DFT results

We ran HSE06+D3 on monoclinic Ge2H6Zn in P21/c, #14 and found that its calculated minimum vertical band gap is 3.886 eV.

When BaRh3Zn2 in P6/mmm (-2.4% biaxial strain in the (0001) plane) is calculated with vdW-DF-C09, the volume per atom is 17.2 A^3/atom.

We ran PET-MAD-S 1.6 (machine-learned potential) on monoclinic Sr4RaO5 in C2/m, #12 and found that its B0 is 82 GPa.

We ran PET-OMat-S (machine-learned potential) on hexagonal Cu2LuYSi2 in P-6m2, #187 and found that its formation enthalpy is -0.67 eV atom⁻¹.

When monoclinic ordered Sn0.75Si0.25SSe in P2/m, #10 (under biaxial strain of +1.5% in the (100) plane, other dimensions fixed) is calculated with PET-OMAD-S+D3(BJ) (machine-learned potential) (remark: doubtful: it relaxed to a cell whose proportions differ from the given one's by over 8%), the strain energy Es is 4.818 meV/atom and the average of the two in-plane principal stresses (tension taken as positive) is 2.325 GPa.

When triclinic C4H10Br2CuN10 in P-1, #2 is calculated with HSE06+D3(BJ) (remark: doubtful), the hole effective mass (harmonic mean over directions) is 4.864 m_e.

When cubic CoBa2PO6 in Fm-3m, #225 (ferromagnetic (001) planes stacked antiferromagnetically) is calculated with DFT-HSE06 (remark: doubtful: the result may have an error that comes from the set-up or the analysis), the maximum site-projected spin moment is 2.967 Bohr magnetons.

When cubic FeBe5 in F-43m, #216 (-1.5% strain applied along the [001] axis) is calculated with DFT-PBEsol, the magnetic moment per atom is 0.23 μB/atom.

We ran SevenNet-0 (machine-learned potential) on cubic SnAuNi in F-43m, #216 and found that its formation enthalpy is 0.10 eV atom⁻¹.

When beta-acetonitrile (C2H3N) in Cmc21 is calculated with PBEsol+D3, the calculated minimum vertical band gap is 6.942 eV.

When tetragonal Mn3Sr2Sb2O2 in I4/mmm, #139 (FM) is calculated with DFT-r2SCAN, the cell parameter a is 4.231 Å, the lattice parameter c is 20.31 Å, the calculated density is 5.624 g/cm³ and the average nearest-neighbour interatomic distance is 2.525 Å. In experiments on Mn3Sr2Sb2O2 (I4/mmm), a = 4.262 Å.

When monoclinic NbCuO3 in P21/c, #14 (under biaxial strain of +2% in the (001) plane, other dimensions fixed) is calculated with HLE16, the median ħω of optical transitions is 3.777 eV.

We ran DFT-r2SCAN on tetragonal MnLi4Te4 in I-42m, #121 and found that its c44 is 0.95 GPa and its maximum site-projected spin moment is 3.784 Bohr magnetons.

We ran DFT-PBEsol on tetragonal ZrTaHf in I4mm, #107 and found that its calculated band gap is 0.00 eV.

When RbBrF2 in R-3m is calculated with DFT-r2SCAN, the calculated minimum vertical band gap is 3.470 eV.

When tetragonal Pt4ScLa3 in P4/mmm, #123 (at the lattice parameters of Ca3ScPt4) is calculated with HSE03, the calculated band gap is 0.00 eV.

We ran N12 on rhombohedral CuAg3F8 in R-3m, #166 and found that its formation enthalpy is -1.25 eV atom⁻¹.

We ran DFT-r2SCAN on coesite (SiO2) and found that its calculated band gap is 6.52 eV. Experiment gives SiO2 (phase not stated) a band gap of 9.0 eV (indirect).

When orthorhombic CS2 in Pbcn, #60 (1.5 GPa) is calculated with EV93 (remark: doubtful), the hole effective mass (harmonic mean over directions) is 1.028 m_e.

When monoclinic NiPd2Fe in P2/m, #10 (8 GPa) is calculated with PBEsol+DMFT, the largest lasting magnetic moment of any d shell in the paramagnetic regime is 2.790 Bohr magnetons and the maximum instantaneous local moment of a d shell is 2.933 Bohr magnetons.

We ran PET-OMAD-S (machine-learned potential) on monoclinic V4W2NbTa2 in C2/m, #12 and found that its lowest ω_opt(Γ) (< 0 if imaginary) is 97.13 1/cm.

When orthorhombic Pb2SnTeO4Br2 in Amm2, #38 ((100) plane strained biaxially by -2.4%) is calculated with r²SCAN+SOC, the effective mass of electrons is 0.34 m_e.

When KAuSe in P4/nmm is calculated with DFT-r2SCAN, the formation enthalpy is -0.57 eV atom⁻¹.

When tetragonal CoIr9Ru2 in P4/mmm, #123 ((001) plane strained biaxially by -2.4%) is calculated with DFT-PBEsol, the cell parameter a is 3.704 Å, the lattice parameter c is 11.60 Å, the calculated density is 20.77 g/cm³, the average nearest-neighbour interatomic distance is 2.619 Å, the shortest Co–neighbor distance in the first coordination shell is 2.619 Å and the distance from Co to its farthest first-shell neighbor is 2.659 Å.